Formula & Symmetry & Case & Functional & Remark & Result & experiment \\
\hline
orthorhombic Ru$_{3}$SiO$_{8}$ & Immm, No. 71 & - & GGA-PBEsol & - & density of states within about 0.4 eV of the Fermi energy 0.591 states/eV per atom; spin polarization near E$_{F}$ -11.10 %; largest local spin magnetic moment μ$_{spin}$ 0.630 μ_B; mixing enthalpy with respect to P42/mnm SiO$_{2}$ and P42/mnm RuO$_{2}$ 78.40 meV/atom & - \\
TaVN2 & P-6m2 & - & LDA & - & average volume per atom 9.4 Å^3/atom & - \\
rhombohedral LiYS$_{2}$ & R$\bar{3}$m, No. 166 & - & LDA & - & bulk modulus K 57 GPa & - \\
D022-TiGa$_{3}$ & - & - & PET-OMAD-S (machine-learned potential) & - & Voigt–Reuss–Hill shear modulus 67.97 GPa; isotropic Young's modulus in the Voigt–Reuss–Hill (VRH) scheme 167.7 GPa; elastic constant C$_{11}$ 186.7 GPa; elastic constant C$_{12}$ 95.04 GPa; elastic constant C$_{13}$ 46.35 GPa; elastic constant C$_{33}$ 197.0 GPa & - \\
trigonal Al$_{3}$AsSb$_{2}$ & P3m1, No. 156 & -1.5% uniaxial strain parallel to [0001] & LAK & - & effective mass of electrons 0.15 m0 & - \\
fluorite-type PtGa2 & Fm-3m & - & r²SCAN & - & elastic constant C$_{44}$ 30.48 GPa; polarization-averaged intraband plasma energy 8.468 eV; (ρλ)_avg over directions 8.133 10⁻¹⁶ Ω m²; Poisson's ratio (Voigt–Reuss–Hill average) 0.417; longitudinal sound velocity v$_{l}$ (polycrystalline) 3.930 km s⁻¹; transverse acoustic velocity v$_{T}$ in polycrystalline form 1.480 km s⁻¹ & - \\
tetragonal B$_{2}$NAs & P$\bar{4}$m2, No. 115 & under 3 GPa pressure & GGA-PBEsol & - & minimum optical phonon frequency ω$_{min}$ at the Γ point (imaginary modes negative) 304.4 cm-1 & - \\
cubic barium fluoride & - & - & PET-OMat-S (machine-learned potential) & - & minimum optical phonon frequency ω$_{min}$ at the Γ point (imaginary modes negative) 171.9 cm-1; direction-averaged lattice contribution to the thermal conductivity at room temperature 5.163 W/(m·K); directionally averaged lattice thermal conductivity at room temperature without isotope scattering 5.173 W/(m·K) & thermal conductivity = 11.7 W/(m K) (cubic, 286 K) \\
cubic Al$_{3}$Cu & Pm$\bar{3}$m, No. 221 & - & GGA-PBEsol & doubtful & mixing energy relative to Cu and Al in the Fm$\bar{3}$m structure -37.64 meV/atom & - \\
tetragonal TiSi$_{2}$C$_{3}$ & I$\bar{4}$m2, No. 119 & +1% biaxial strain parallel to (001) & GLLB-SC & - & calculated minimum direct energy gap 1.778 eV & - \\
cubic strontium chloride & - & under 4.5 GPa pressure & revPBE+D3 & - & calculated E$_{g}$ 6.01 eV & SrCl2 (Fm-3m) at ambient pressure: band gap = 7.5 eV (Cl K and L2) \\
trigonal AgCuIn$_{2}$ & P3m1, No. 156 & - & GGA-PBEsol & doubtful & Fermi velocity averaged over the Fermi surface 9.427 10⁵ m/s & - \\
trigonal Al$_{6}$PN$_{5}$ & P31m, No. 157 & - & GGA-PBE & doubtful & m$_{h}$* (harmonic average over directions) 0.784 m0 & - \\
chalcopyrite magnesium germanium arsenide & - & - & PET-OMAD-S+D3(BJ) (machine-learned potential) & - & formation energy from the elements -0.19 eV/atom & - \\
rhombohedral LuAsO$_{3}$ & R$\bar{3}$c, No. 167 & - & SevenNet-l3i5 (machine-learned potential) & - & formation energy from the elements -2.11 eV/atom & - \\
cubic MgO (magnesium oxide) & Fm$\bar{3}$m, No. 225 & +2.4% biaxial strain parallel to (001) & GGA-PBEsol & - & minimum optical phonon frequency ω$_{min}$ at the Γ point (imaginary modes negative) 312.1 cm-1 & - \\
tetragonal lead titanate & P4mm, No. 99 & - & GGA-PBEsol & - & elastic constant C$_{33}$ 43.53 GPa; elastic constant C$_{44}$ 54.51 GPa; Poisson's ratio (Voigt–Reuss–Hill average) 0.259; longitudinal sound velocity v$_{l}$ (polycrystalline) 4.022 km s⁻¹; transverse acoustic velocity v$_{T}$ in polycrystalline form 2.294 km s⁻¹; θ$_{D}$^el 325.3 K & C33 = 105 GPa (single crystal, Brillouin scattering), C44 = 71 GPa (single crystal, Brillouin scattering), Poisson's ratio = 0.2 (perovskite, ceramic, approximate), Debye temperature = 337 K (polycrystal, calorimetric, specific heat) \\
trigonal BaAlGeH & P3m1, No. 156 & - & GGA-PBEsol & - & bulk modulus K 51 GPa & - \\
rhombohedral K$_{4}$ZnAs$_{2}$ & R$\bar{3}$m, No. 166 & - & GGA-PBEsol & - & minimum optical phonon frequency ω$_{min}$ at the Γ point (imaginary modes negative) 36.66 cm-1; direction-averaged lattice contribution to the thermal conductivity at room temperature 1.065 W/(m·K); 300 K lattice thermal conductivity (LTC) transverse to the c axis 1.157 W/(m·K); κ$_{L}$ along the c axis at room temperature 0.881 W/(m·K); directionally averaged lattice thermal conductivity at room temperature without isotope scattering 1.068 W/(m·K) & - \\
tetragonal NiRuCu$_{2}$ & I4/mmm, No. 139 & - & GGA-PBEsol & without LO-TO splitting & top zone-centre optical mode 273 cm-1 & - \\
rock-salt calcium selenide & Fm$\bar{3}$m, No. 225 & -1% biaxial strain parallel to (001) & GGA-PBEsol & - & density 3.981 g cm⁻³; average nearest-neighbor distance ⟨d$_{NN}$⟩ 2.904 angstrom; distance from calcium to the closest atom in its first coordination shell 2.904 angstrom; longest center-to-vertex distance in the Ca coordination polyhedron 2.943 angstrom; lattice strain perpendicular to the (001) planes 0.324 % & unstrained CaSe (Fm-3m): density = 3.8 g/cm³ \\
cubic zinc selenide & - & - & GW (G₀W₀@PBE) & - & calculated E$_{g}$ 2.36 eV & band gap = 2.58 eV (sphalerite, at Γ) \\
rhombohedral NbMo$_{2}$B$_{6}$ & R$\bar{3}$m, No. 166 & - & PET-OMAD-S (machine-learned potential) & - & formation energy from the elements -0.48 eV/atom & - \\
LaSi2Ge2 & P-3m1 & - & GGA-PBEsol & without LO-TO splitting & top zone-centre optical mode 316 cm-1 & - \\